First-principles data

C13H17Cl2N5O2Pt (P-1); r²SCAN+rVV10; minimum H–Cl interatomic distance 2.05 Å; minimum Pt–Cl interatomic distance 2.30 Å
Rb2K2P3 (No. 63); r²SCAN+rVV10; P–P nearest-neighbor distance 2.18 Å; minimum K–P interatomic distance 3.31 Å; minimum Rb–P interatomic distance 3.43 Å
Zn2In2F7 (No. 12); DFT-r2SCAN; DOS(EF) 0.16 per eV per atom
C12H10O16Tb2 (P-1); r²SCAN+rVV10; elastic constant C44 44.2 GPa; elastic constant C55 21.4 GPa; elastic constant C66 35.4 GPa; elastic constant C14 10.8 GPa; elastic constant C15 -11.3 GPa; elastic constant C16 7.0 GPa
Hf3Fe4Al (No. 123); DFT-r2SCAN; formation enthalpy -0.14 eV/atom
HfCo4Ge2 (No. 136); DFT-r2SCAN; size of the spin moment per cobalt atom with spin-orbit interaction included 1.66 μB; net spin magnetisation including spin-orbit coupling 6.27 μB per formula unit
Fe2TiSi (P4/mmm); DFT-r2SCAN; minimum Fe–Si interatomic distance 2.45 Å; minimum Fe–Ti interatomic distance 2.45 Å
ordered CuTe0.5Se0.5 (No. 160); DFT-r2SCAN; average partial charge on copper by Bader partitioning 0.35 e; average partial charge on tellurium by Bader partitioning -0.15 e; average partial charge on selenium by Bader partitioning -0.55 e
LaNi2Cu (R-3m); DFT-r2SCAN; EFG tensor eigenvalue Vzz for Ni 4.71 ×10²¹ V/m²; electric field gradient asymmetry η at the nickel nucleus 0.82; modulus of the nickel nuclear quadrupole coupling e²Qq/h 18.4 MHz; Ni NQR frequency ν_NQR (highest line) 10.2 MHz
K2TlNbBr8 (No. 2); r²SCAN+rVV10; average partial charge on potassium by Bader partitioning 0.85 e; average partial charge on thallium by Bader partitioning 0.70 e; average partial charge on niobium by Bader partitioning 2.16 e; average partial charge on bromine by Bader partitioning -0.57 e
C20H34N2NiO10 (No. 2); DFT-HSE06; computed band gap 3.87 eV
ordered Ga0.25Al0.75N (No. 8); DFT-HSE06; computed Eg^dir 4.89 eV; computed band gap including spin-orbit coupling 4.89 eV [experiment: Ga0.25Al0.75N (alloy, wurtzite, P63mc): band gap 5.25 eV (film, 300 K, deep-UV photoluminescence); Ga0.25Al0.75N (alloy, P63mc): band gap 5.2 eV (film, doped, 295 K, photoluminescence)]
gallium(III) nitride (No. 136); DFT-r2SCAN; bulk modulus 185 GPa [experiment: GaN (P63mc): bulk modulus 180 GPa]
K2UCl6 (P-1); r²SCAN+U; size of the spin moment per uranium atom with spin-orbit interaction included 1.77 μB; net spin magnetisation including spin-orbit coupling 1.90 μB per formula unit
LiCuNiF6 (P42nm); r²SCAN+U; modulus of the copper nuclear quadrupole coupling e²Qq/h 2.57 MHz; Cu NQR frequency ν_NQR (highest line) 1.42 MHz; EFG tensor eigenvalue Vzz for Ni 0.40 ×10²¹ V/m²; electric field gradient asymmetry η at the nickel nucleus 0.92; modulus of the nickel nuclear quadrupole coupling e²Qq/h 1.59 MHz; Ni NQR frequency ν_NQR (highest line) 0.898 MHz
Pt2GeO6 (No. 12); r²SCAN+rVV10; hole DOS effective mass 5.0 m0; valence band effective density of states Nv at room temperature 2.8e+20 per cm³; VB1–VB2 splitting 0.61 eV
Ca4Mg3FeSi8O24 (P1); r²SCAN+U; logarithmic derivative of the magnetic moment with respect to volume -0.01; incompressibility K 111 GPa
La3Mg2In3 (No. 71); DFT-r2SCAN; volume 28.1 Å³ per atom
Ac5NpN6 (No. 12); DFT-r2SCAN; size of the spin moment per neptunium atom with spin-orbit interaction included 2.08 μB; net spin magnetisation including spin-orbit coupling 2.85 μB per formula unit
Y6RhZn5 (No. 65); DFT-r2SCAN; volume 22.1 Å³ per atom
RuRhInSn (No. 47); DFT-r2SCAN; minimum Rh–In interatomic distance 2.77 Å; minimum Ru–Sn interatomic distance 2.77 Å
C4H8N6 (No. 14); r²SCAN+rVV10; carbon 2p occupation number per atom 2.6; band center ε_2p − E_VBM of occupied C states -5.04 eV; hydrogen 1s occupation number per atom 0.6; band center ε_1s − E_VBM of occupied H states -5.40 eV; nitrogen 2p occupation number per atom 3.3; band center ε_2p − E_VBM of occupied N states -4.55 eV
ScAg4Zn5 (P4/mmm); DFT-r2SCAN; volume 16.1 Å³ per atom
ScNi3Ge2 (No. 194); DFT-r2SCAN; Drude plasma frequency 4.73 eV; rms Fermi velocity ⟨v_F²⟩^(1/2) 4.65 ×10⁵ m/s; resistivity–mean free path product (ρλ) 10.9 ×10⁻¹⁶ Ω m²; minimum plasma energy ħω_p 2.80 eV; ωp,max 5.44 eV; ρλ along the most favorable axis 8.53 ×10⁻¹⁶ Ω m²
Ba5Pt2Au (Cmcm); DFT-r2SCAN; volume 45.4 Å³ per atom
Mg2Hg2RuO6 (No. 12); DFT-r2SCAN; effective mass of electrons at an angle of 3° to the crystallographic c axis 1.1 m0; electron mass parallel to the b-axis 1.7 m0; effective electron mass at 3° to the a* axis 4.6 m0
BiZnCrO5 (No. 14); r²SCAN+U; formation enthalpy -1.64 eV/atom
Hf2ZrCu4Si4 (Immm); DFT-r2SCAN; formation enthalpy -0.57 eV/atom
Ta2Cr3Co (No. 166); DFT-r2SCAN; net magnetization 0.49 T; P(EF) -9 %
Zn2InSbO6 (No. 15); DFT-HSE06; computed Eg^dir 2.99 eV; computed band gap including spin-orbit coupling 2.88 eV; computed minimum direct band gap with spin-orbit coupling 2.99 eV
RbCd4As2P (R-3m); r²SCAN+rVV10; EFG tensor eigenvalue Vzz for Rb -3.62 ×10²¹ V/m²; electric field gradient asymmetry η at the rubidium nucleus 0.00; modulus of the rubidium nuclear quadrupole coupling e²Qq/h 11.7 MHz; Rb NQR frequency ν_NQR (highest line) 5.84 MHz; EFG tensor eigenvalue Vzz for As 3.74 ×10²¹ V/m²; electric field gradient asymmetry η at the arsenic nucleus 0.00
TiNb3Mn8 (Cm); DFT-r2SCAN; formation enthalpy -0.04 eV/atom